First-principles data

According to HSEsol, CuNaSeSn2Te2 (P63mc) has a heat of formation of -0.46 eV/atom.
According to r²SCAN+rVV10, B3BaF2N3 (P321) has a heat of formation of -2.27 eV/atom.
According to HSEsol, BN (F-43m) has a heat of formation of -1.42 eV/atom. In experiments on it, the formation enthalpy is -266.8 kJ/mol (cubic (c-BN), 298 K, fluorine combustion calorimetry).
According to r²SCAN+rVV10, HgMoTe2 (P-6m2) has a heat of formation of -0.20 eV/atom.
According to DFT-r2SCAN, LiPd2Be15 (R-3m) has a heat of formation of -0.18 eV/atom.
At the HSE06+D3 level, AgCs3GaSb3Zn (Pmn21) shows a heat of formation of -0.41 eV/atom.
At the DFT-r2SCAN level, AcLa2Nb2O12Ta (Cc) shows a heat of formation of -3.44 eV/atom.
At the r²SCAN+rVV10 level, ordered AgGa0.5Al0.5Te2 (I-42m) shows a heat of formation of -0.32 eV/atom.
According to r²SCAN+rVV10, CuAgAsP3 (P21/c) has a heat of formation of -0.05 eV/atom.
According to DFT-r2SCAN, TiAl9 intermetallic (Cmmm) has a heat of formation of -0.15 eV/atom.
According to r²SCAN+U, the calcium thorium vanadium oxide CaThV2O8 (C2/c) has a heat of formation of -3.15 eV/atom.
According to DFT-r2SCAN, rock-salt BiSe has a heat of formation of -0.13 eV/atom. In the lab, BiSe (P-3m1) shows a formation enthalpy of -48.1 kJ/mol (298.15 K, direct synthesis calorimetry).
According to DFT-r2SCAN, BaAu11Sn intermetallic (C2/m) has a heat of formation of -0.22 eV/atom.
According to DFT-r2SCAN, Na3LuAt6 (C2/m) has a heat of formation of -1.27 eV/atom.
At the DFT-r2SCAN level, HfPtGe (Pnma) shows a heat of formation of -0.96 eV/atom.
According to DFT-r2SCAN, Nb12Sn2GeSb (Fm-3) has a heat of formation of -0.29 eV/atom.
According to DFT-r2SCAN, Ag2Au4Bi intermetallic (Cmcm) has a heat of formation of -0.01 eV/atom.
At the r²SCAN+rVV10 level, F5Hg2Te (Cm) shows a heat of formation of -1.76 eV/atom.
According to optB86b-vdW, 1T-Se2Ta (P-3m1) has a heat of formation of -0.80 eV/atom.
At the r²SCAN+U level, the magnesium manganese fluoride MgMnF4 (P21/c) shows a heat of formation of -3.40 eV/atom.
At the DFT-r2SCAN level, the aluminum molybdenum oxide Al2MoO6 (P42/mnm) shows a heat of formation of -2.71 eV/atom.
According to DFT-r2SCAN, Tl2Pb2O3 (P21/c) has a heat of formation of -0.94 eV/atom.
According to DFT-r2SCAN, AgCd2O12Sr2V3 (I41/acd) has a heat of formation of -2.42 eV/atom.
According to DFT-r2SCAN, F7PSi (P213) has a heat of formation of -2.98 eV/atom.
According to r²SCAN+rVV10, BeGeN2 (Pmc21) has a heat of formation of -0.83 eV/atom.
At the DFT-PBEsol level, Hf2O (P-3m1) shows a heat of formation of -1.78 eV/atom.
At the DFT-r2SCAN level, AsCsO3 (Pna21) shows a heat of formation of -1.67 eV/atom.
At the HSEsol level, Br3Cl16NaRb4Sn8Te (P1) shows a heat of formation of -1.28 eV/atom.
At the DFT-r2SCAN level, NiCu3Ga4Al4 intermetallic (R3m) shows a heat of formation of -0.22 eV/atom.
At the r²SCAN+rVV10 level, the tungsten sulfide WS2 (P31m) shows a heat of formation of -0.71 eV/atom. In the lab, WS2 (P63/mmc) shows a formation enthalpy of -259.4 kJ/mol, or -0.8962 eV/atom (thermochemical tables).
At the rev-vdW-DF2 level, BiMgSiF9 (R3c) shows a heat of formation of -3.08 eV/atom.
At the DFT-r2SCAN level, B3Ca4HoO10 (Cm) shows a heat of formation of -3.24 eV/atom.